Calculations on LaNi<sub>2</sub>B<sub>2</sub>C (lanthanum nickel borocarbide) [I4/mmm, tetragonal] with DFT-r2SCAN yield a formation energy from the elements of -0.50 eV atom⁻¹.
Calculations on NbV<sub>4</sub>Rh [F-43m, cubic] (+3% uniaxial deformation along [001], cell otherwise fixed) with DFT-HSE06 yield a DOS within ~0.2 eV of E<sub>F</sub> of 0.824 states/eV per atom, a total energy per atom referenced to zero strain of 11.10 meV/atom and an axial stress under uniaxial loading (tensile positive) of 8.023 GPa.
With DFT-HSE06, we obtain for Mn2Co4SiGe [P4/mmm] a DOS within ~0.2 eV of E<sub>F</sub> of 0.240 states/eV per atom, a spin polarization around the Fermi energy of 36.55 % and a max. atomic spin moment m<sub>s</sub> of 3.570 μB.
Calculations on TaV<sub>2</sub>N<sub>3</sub> [R32, rhombohedral] with DFT-HSE06 yield a DOS within ~0.2 eV of E<sub>F</sub> of 0.041 states/eV per atom, a G<sub>Hill</sub> of 270.0 GPa, a VRH Young's modulus of 651.7 GPa, an elastic stiffness c11 of 675.1 GPa, an elastic stiffness c12 of 229.8 GPa and an elastic stiffness c13 of 141.2 GPa.
With DFT-r2SCAN, we obtain for TaAu6Ni2 [C2/m] a DOS within ~0.2 eV of E<sub>F</sub> of 0.381 states/eV per atom.
Calculations on C14H10N4O4 [P-1] (at 1.5 GPa) with rVV10 yield a cell volume per atom of 9.3 Å3/atom. As measured, C14H10N4O4 (P-1) at ambient pressure has a volume of 10.53 Å³/atom (298 K, diffraction).
With r²SCAN+D3(BJ), we obtain for tetragonal BiOBr [P4/nmm] (-1.5% biaxial strain in the (001) plane) a cell volume per atom of 20.8 Å3/atom. When unstrained BiOBr (P4/nmm) is measured, the volume is 20.64 Å³/atom (diffraction).
With DFT (LDA), we obtain for Sc<sub>2</sub>Pd<sub>3</sub>Ag [P4mm, tetragonal] ((001) in-plane biaxial strain of -1%) a DOS within ~0.2 eV of E<sub>F</sub> of 0.596 states/eV per atom.
With DFT-r2SCAN, we obtain for Ba2CdIn7 [P-4m2] a formation energy from the elements of -0.50 eV atom⁻¹.
With DFT-r2SCAN, we obtain for FeCo<sub>5</sub>Al<sub>4</sub> [P4/mmm, tetragonal] a DOS within ~0.2 eV of E<sub>F</sub> of 0.252 states/eV per atom, a spin polarization around the Fermi energy of 42.79 % and a max. atomic spin moment m<sub>s</sub> of 2.998 μB.
Calculations on MgSnS<sub>2</sub> [P4/mmm, tetragonal] with DFT-r2SCAN yield a density of 4.020 g/cm³ and a mean NN distance of 2.774 Å.
With PET-MAD-S 1.6 (machine-learned potential), we obtain for CsCl-type thallium bromide a cell volume per atom of 32.2 Å3/atom. When it is measured, the volume is 31.52 Å³/atom (diffraction).
With WC, we obtain for BaSnV<sub>2</sub>O<sub>8</sub> [P-3m1, trigonal] a formation energy from the elements of -2.52 eV atom⁻¹.
With TASK, we obtain for LiAlSe2 [R3m] a calculated band gap of 2.46 eV. In the lab, LiAlSe2 (Pna21) shows a band gap of 3.6 eV (powder, optical band gap).
With DFT-PBEsol, we obtain for CaFeRhP2 [F222] (F222 order) (remark: doubtful: it relaxed to a cell whose proportions differ from the given one's by over 8%) a formation energy from the elements of -0.99 eV atom⁻¹.
With DFT-PBEsol, we obtain for MoRu<sub>12</sub> [Im-3, cubic] ((001) in-plane biaxial strain of +1.5%) a cell volume per atom of 14.2 Å3/atom.
Calculations on Ba<sub>2</sub>OTe [P4/nmm, tetragonal] ((001) in-plane biaxial strain of -3%, no out-of-plane cell relaxation) with rSCAN yield a strong-absorption onset (α = 10 μm⁻¹) of 3.192 eV, a power reflection coefficient at 589 nm of 18.73 %, a refractive index at a wavelength of 589 nm of 2.526, a 589 nm extinction coefficient of 0.011, a refractive index at a wavelength of 193 nm of 2.144 and a 193 nm extinction coefficient of 1.657.
Calculations on W<sub>2</sub>VS<sub>5</sub>Te [P3m1, trigonal] with HSE06+D3(BJ) (remark: doubtful: it includes the strain energy of another functional's geometry) yield a formation energy from the elements of -0.85 eV atom⁻¹.
With DFT-PBEsol, we obtain for Ni2Cu [P-3m1] (+0.75% biaxial strain in the (0001) plane) a lattice strain Δd/d<sub>0</sub> of the (0001) planes of -0.477 %.
With DFT-PBEsol, we obtain for Cu2CdSiTe3S [Pc] a cell volume per atom of 25.0 Å3/atom.
With MACE-MPA-0 (machine-learned potential), we obtain for CdAl<sub>2</sub>O<sub>4</sub> (cadmium aluminate) [P-42m, tetragonal] a G<sub>Hill</sub> of 40.95 GPa, a VRH Young's modulus of 108.5 GPa, an elastic stiffness c11 of 135.2 GPa, an elastic stiffness c12 of 99.60 GPa, an elastic stiffness c13 of 73.70 GPa and an elastic stiffness c33 of 163.2 GPa.
Calculations on CdSn<sub>3</sub>O<sub>4</sub> [P4mm, tetragonal] (at the lattice parameters of MgSn<sub>3</sub>O<sub>4</sub>) with rev-vdW-DF2 yield a calculated band gap of 0.00 eV.
With r²SCAN+rVV10, we obtain for C<sub>4</sub>N<sub>5</sub>Se<sub>3</sub> [P-1, triclinic] ((001) in-plane biaxial strain of +2%) (remark: doubtful: the average over energy may be far from the value at the Fermi level itself, and can even change the other way) a DOS within ~0.4 eV of E<sub>F</sub> of 0.189 states/eV per atom.
With DFT-r2SCAN, we obtain for SrMg<sub>2</sub>P<sub>2</sub> [I4/mmm, tetragonal] a cell volume per atom of 22.6 Å3/atom.